Computed values

A sheet of MoTe4Br (-1% uniaxial strain in its plane, at right angles to a shortest lattice vector) was studied in r²SCAN, where its calculated direct gap Eg,dir equals 1.328 eV.
As measured, CdCl2 (R-3m) has a band gap of 6.4 eV (single crystal, near-normal-incidence reflectance). CdCl2 (#58) was studied in LAK, where its calculated direct gap Eg,dir equals 3.594 eV.
Mg6ZnO7 (C2/m) (-0.5% biaxial strain in the (100) plane) was studied in PBE, where its calculated direct gap Eg,dir equals 4.149 eV.
Within PBEsol, ordered LiTa0.5Nb0.5O3 (#5) (+1% biaxial strain parallel to (100)) is found to have a calculated direct gap Eg,dir of 3.898 eV.
A freestanding sheet of ordered Al0.5In0.25Ga0.25Te0.25Se0.75 (biaxial in-plane strain ε = +2%) was studied in GLLB-SC, where its calculated direct gap Eg,dir equals 3.271 eV.
Within PBEsol, La2O6SiZn (#123) is found to have a calculated direct gap Eg,dir of 1.566 eV.
A sheet of GeSb2Te4 was studied in HSE06, where its calculated direct gap Eg,dir equals 0.738 eV.
Cd2O8SSe (#38) was studied in HSE06@PBE, where its calculated direct gap Eg,dir equals 4.114 eV.